First-principles data

crystal, space group, case, theory, remark, result, expt.
AlNbTiC, P-3m1, biaxially strained by +0.75% in the (0001) plane, DFT-PBEsol, -, strain perpendicular to the (0001) plane -0.446 %, -
Al5In2AsSb4P2, Cm, -, MACE-MPA-0 (machine-learned potential), -, average volume per atom 27.3 A^3/atom, -
Zr3CaSr2O9, P4/mmm, pressure: 4.5 GPa, DFT-PBEsol, -, average volume per atom 13.7 A^3/atom, -
MoTaS3Te, P3m1, -, DFT (LDA), -, D(E) averaged from about 0.2 eV below to about 0.2 eV above E_F 0.424 states/eV per atom, -
ordered Al0.5Sc0.5N, P3m1, -, vdW-DF2, doubtful: it includes the strain energy of another functional's geometry, E_f -1.74 eV/atom, -
MoTiPb2O6, P4/mmm, fixed Ba2TiMoO6 cell, DFT-PBEsol, -, D(E) averaged from about 0.2 eV below to about 0.2 eV above E_F 0.300 states/eV per atom, -
Mn3SSe2, C2/m, biaxially strained by +1.5% in the (010) plane, MACE-MPA-0 (machine-learned potential), -, strain energy E_s 2.667 meV per atom; avg. in-plane stress (+ = tension) 1.490 GPa, -
FeB-type TiSi, Pnma, -, DFT (LDA), -, D(E) averaged from about 0.2 eV below to about 0.2 eV above E_F 0.317 states/eV per atom, -
inverse Heusler CoTi2Si, -, -, RPBE, -, maximum spin magnetic moment on a single atom 1.410 μ_B, -
HfSc6MgO12, C2, biaxially strained by -0.5% in the (001) plane, DFT-PBE, -, average electron effective mass 0.78 m_0, -
ZrSiCSn, Pmm2, on the lattice of GeSiCSn, DFT-PBE, -, D(E) averaged from about 0.2 eV below to about 0.2 eV above E_F 0.703 states/eV per atom; Fermi velocity averaged over the Fermi surface 3.150 10⁵ m/s, -
Li4Nb3Ti, Im-3m, biaxially strained by -2% in the (111) plane, DFT-PBEsol, without LO-TO splitting, highest-frequency Γ mode without LO–TO splitting 507 1/cm, -
CuAl3, P4/mmm, -, DFT-PBEsol, -, bulk modulus K 99 GPa, -
stannite-type SnZnCu2Se4, -, -, DFT-PBEsol, -, melting temperature T_m 781.6 K, SnZnCu2Se4 (I-4): melting point = 1081 K
SnZrSe4, Cmmm, pressure: 4.5 GPa, DFT-r2SCAN, -, calculated band-gap energy 0.00 eV, -
PtCrAs, P-62m, fixed CrNiAs cell, DFT-r2SCAN, -, D(E) averaged from about 0.2 eV below to about 0.2 eV above E_F 0.212 states/eV per atom; spin polarisation in the vicinity of the Fermi level -22.27 %; maximum spin magnetic moment on a single atom 3.095 μ_B, -
SnO, Pmn21, +2% [001] uniaxial strain, revPBE+D3(BJ), doubtful: it relaxed to a cell whose proportions differ from the given one's by over 8%, direction-averaged hole mass m_h (harmonic mean) 1.096 m_0; strain energy E_s 0.718 meV per atom; tension-positive uniaxial stress 0.650 GPa, -
ordered In0.75Al0.25As, P3m1, -, DFT-PBEsol, doubtful: the gap is so narrow that the bands may be crossed or inverted, calculated minimum direct energy gap 0.050 eV, -
BaScGa8, C2/m, -, SCAN, doubtful: it includes the strain energy of another functional's geometry, E_f -0.38 eV/atom, -
ordered MoS1.5Se0.5, P-6m2, "P-6m2-type order, 20% pairs of dissimilar atoms", PBE+D3(BJ), -, calculated band-gap energy 0.29 eV, "MoS1.5Se0.5 (alloy, P63/mmc): optical gap = 1.79 eV (1 layer, photoluminescence)"
ZnLa, Pm-3m, -, DFT (LDA), -, bulk modulus K 56 GPa, -
orthorhombic GeS, Pnma, -, vdW-DF-C09, -, E − E_rocksalt -12.09 meV per atom, -
AlZr6Sb, P-6m2, pressure: 7.5 GPa, DFT-PBEsol, -, average volume per atom 19.7 A^3/atom, -
trigonal K2GeF6, -, -, HSE06@PBE, -, calculated minimum direct energy gap 8.477 eV, -
Pb2ZrSnO6, Cm, -, DFT-PBE, without LO-TO splitting, highest-frequency Γ mode without LO–TO splitting 677 1/cm, -
TiY3N4, Pm-3m, -, SevenNet-l3i5 (machine-learned potential), without LO-TO splitting, highest-frequency Γ mode without LO–TO splitting 465 1/cm, -
Ni5B, I4/mmm, -, DFT-PBE, -, D(E) averaged from about 0.2 eV below to about 0.2 eV above E_F 1.003 states/eV per atom; spin polarisation in the vicinity of the Fermi level -39.68 %; maximum spin magnetic moment on a single atom 0.457 μ_B, -
CoAuIn2Al2, R-3m, -, DFT-PBE, -, D(E) averaged from about 0.2 eV below to about 0.2 eV above E_F 0.521 states/eV per atom, -
Pb2FeTaO6, Fm-3m, spins alternating (001) planes, DFT-HSE06, -, calculated band-gap energy 2.95 eV, -
PbHfSr2O6, P4/mmm, -, DFT-PBE, doubtful, direction-averaged hole mass m_h (harmonic mean) 1.329 m_0, -
Bi4O3Se3, C2, -, r2SCAN+D3(BJ)-ATM, -, average electron effective mass 0.32 m_0, -
Al2LuYO6, P-3m1, -, DFT-r2SCAN, -, calculated minimum direct energy gap 4.633 eV, -